Ru2Co3Ni2 [#160] | PET-OMat-S (machine-learned potential) (remark: without LO-TO splitting) | maximum zone-center phonon frequency (no LO-TO splitting): 264 cm⁻¹
K2MgH4 [I4/mmm], (001) surface, 13.4 Å film | r²SCAN | valence band maximum below the vacuum level: 3.80 eV
α-SnSe [#62], freestanding sheet, thickness 1 layer | MS2 | E_vac − E_CBM: 3.35 eV [lab value: SnSe (orthorhombic (GeS-type, Pnma)): electron affinity 4.03 eV ((100) face, photoemission plus optical absorption)]
FeRh2In [#225], Cu_{Rh} defect, 1/16 substitution | r2SCAN+rVV10 (remark: doubtful: it includes the strain energy of another functional's geometry) | energy of substitution: 1.07 eV
MgRhSb [F-43m], (110) surface, 13.1 Å film | r²SCAN | average nearest-neighbor distance: 2.623 angstrom | z_max − z_min of the slab's atomic positions: 10.92 angstrom | min. internuclear distance: 2.567 angstrom
ScInTe3 [#36], freestanding sheet, thickness 1 layer | r²SCAN | directionally averaged hole effective mass (harmonic mean): 0.242 m_0
Ca2LaAg2Ge2 [#166] | PET-OMat-S (machine-learned potential) | modulus of rigidity (Hill average): 30.07 GPa | VRH Young's modulus: 72.92 GPa | C11: 113.2 GPa | C12: 38.02 GPa | C13: 25.09 GPa | C33: 38.25 GPa
Sc3Sn4Si [#174] | PET-OMAD-S (machine-learned potential) | formation energy: -0.50 eV per atom
(010)-oriented Cs2Tl3Cl5 surface [#12], 4.6 Å thick film | HSEsol | calculated minimum vertical band gap: 4.863 eV
(110)-oriented Fe4RhPd4 surface [#139], 11.2 Å thick film | r²SCAN | average nearest-neighbor distance: 2.576 angstrom | z_max − z_min of the slab's atomic positions: 9.482 angstrom | min. internuclear distance: 2.534 angstrom
TaGeSb, (100)-oriented film, ~7 Å thick, indexed on the ordered crystal's axes, outermost Ta replaced by Nb | PBEsol+DMFT | largest persistent d-electron local moment in the paramagnet: 0.397 μB | maximum instantaneous local moment of a d shell: 1.826 μB | quasiparticle mass enhancement: 1.175
TaNb2 [I4/mmm], (001) surface, 4.9 Å film | GGA-PBEsol | work function φ: 3.72 eV
TaW4Mo [#164] | HSE | density of states N(E) averaged over approximately EF ± 0.2 eV: 0.278 states/eV per atom
(11-20)-oriented CuIrS2 surface [#166], 10.7 Å thick film | optB86b-vdW (remark: doubtful: it includes the strain energy of another functional's geometry) | surface energy: 1.19 J/m2
anti-CdI2-type Ti2O, N_{O} defect, 25% N substitution | r2SCAN+rVV10 (remark: doubtful: the average over energy may be far from the value at the Fermi level itself, and can even change the other way) | density of states N(E) averaged over approximately EF ± 0.4 eV: 0.395 states/eV per atom
Hf6TiN7 [R-3], neutral Ti-on-Hf antisite, 28-atom cell | GGA-PBEsol | density of states N(E) averaged over approximately EF ± 0.4 eV: 0.355 states/eV per atom
Na2GaI3 [#12], Se_{I} defect (site 1 of 2), 1/15 substitution | HSE | calculated largest energy gap near the Fermi level: 2.264 eV | calculated highest occupied to lowest unoccupied eigenvalue gap: 0.718 eV | total spin magnetic moment of the cell: 1 μB | largest on-site spin moment: 0.198 μB
MoIr7 [#225] | GGA-PBEsol | lattice parameter along the a axis: 7.676 angstrom
kusachiite (Bi2CuO4) | HSE (remark: not the ground state) | calculated largest energy gap near the Fermi level: 2.537 eV | calculated highest occupied to lowest unoccupied eigenvalue gap: 2.537 eV | largest on-site spin moment: 0.712 μB [lab value: band gap 1.75 eV, ordered moment 0.93 μB (for Cu, 1.5 K, neutron powder diffraction)]
(110)-oriented Li8Pb3 surface [#12], 12.1 Å thick film | GGA-PBEsol | work function φ: 3.36 eV
La2AlGa [Cmcm] | DFT-LDA (remark: doubtful: it includes the strain energy of another functional's geometry) | formation energy: -0.51 eV per atom
LaScZnIn [P42/mmc] | GGA-PBEsol | elastic-constant Debye temperature TD: 189.3 K
Ti4CrAlN2 [#187], Cr_{Al}^{0} defect, 32-site supercell, all Δμ = 0 relative to the elemental phases | GGA-PBEsol | E_f: 2.00 eV
Ni5Cu2Ga [I4/mmm] | r2SCAN+rVV10 | density of states N(E) averaged over approximately EF ± 0.4 eV: 0.711 states/eV per atom | spin polarization near the Fermi level: -42.43 % | largest on-site spin moment: 0.552 μB
Au8Sb, (110)-oriented film, t ≈ 13 Å, outermost Au atoms replaced with Ag | GGA-PBEsol | density of states N(E) averaged over approximately EF ± 0.2 eV: 0.353 states/eV per atom
(0001)-oriented D019 Co3Pt surface, 6.1 Å thick film | TASK | work function φ: 4.49 eV
Ba4Mo2S5O3 [#12] | r²SCAN | formation energy: -2.03 eV per atom
CsSnTe2S [P-1], Cl substituting for S, 1 in 6 | HSE (remark: doubtful: it includes the strain energy of another functional's geometry) | energy of substitution: 0.08 eV
Mg2Pd [I41/amd], neutral Mg vacancy (14-fold site), 48-atom cell, Mg-rich | PET-OMAD-S (machine-learned potential) | E_f: 1.66 eV
HfZrSn6S16 [#8] | DFT-LDA (remark: doubtful: it includes the strain energy of another functional's geometry) | formation energy: -0.87 eV per atom
Ru2B3 [#194] | HISS | density of states N(E) averaged over approximately EF ± 0.4 eV: 0.142 states/eV per atom
CdI2-type VBr2 [#164], freestanding sheet, 2 layers thick | HISS (remark: not the ground state) | E_vac − E_CBM: 2.15 eV